{"formula": "Zr4Rh4As3P", "sg": "P-43m", "xc": "DFT-PBEsol", "atomic volume [Å³ per atom]": 18.0}
{"formula": "InIrZrMg", "sg": "F-43m", "case": "+3% uniaxial strain along [110]", "xc": "MS2", "atomic volume [Å³ per atom]": 17.9}
{"formula": "MoZnN2", "sg": "P63mc", "case": "+2% biaxial strain in the (10-10) plane", "xc": "r2SCAN+rVV10", "atomic volume [Å³ per atom]": 10.7}
{"formula": "Al2Pd", "sg": "Fm-3m", "xc": "DFT-PBEsol", "atomic volume [Å³ per atom]": 17.0}
{"formula": "TiAgCuFr2Te4", "sg": "C222", "xc": "PET-MAD-S 1.6+D3(BJ) (machine-learned potential)", "atomic volume [Å³ per atom]": 34.7}
{"formula": "Sc4SiGe3", "sg": "Cm", "xc": "DFT (r2SCAN)", "atomic volume [Å³ per atom]": 18.8}
{"formula": "Pt2In2Sn", "sg": "P-3m1", "xc": "DFT-PBEsol", "atomic volume [Å³ per atom]": 20.2}
{"formula": "InRuZr2", "sg": "P4/mmm", "xc": "DFT (r2SCAN)", "atomic volume [Å³ per atom]": 20.0}
{"formula": "AlGa2BSb4", "sg": "P-42m", "xc": "PET-MAD-S 1.6 (machine-learned potential)", "atomic volume [Å³ per atom]": 26.0}
{"formula": "3R-WS2", "sg": "R3m", "case": "-2.4% uniaxial strain along [1-100]", "xc": "HSE06+D3", "atomic volume [Å³ per atom]": 17.8, "expt.": "unstrained WS2 (R3m): volume = 17.74 Å³/atom (diffraction)"}
{"formula": "Pb3Sn3Se2Te4", "sg": "C2/m", "xc": "r2SCAN+SOC", "atomic volume [Å³ per atom]": 32.0}
{"formula": "TlPF6", "sg": "R-3", "xc": "MS-B86bl", "atomic volume [Å³ per atom]": 17.3, "expt.": "TlPF6 (Pa-3): volume = 15.64 Å³/atom (diffraction)"}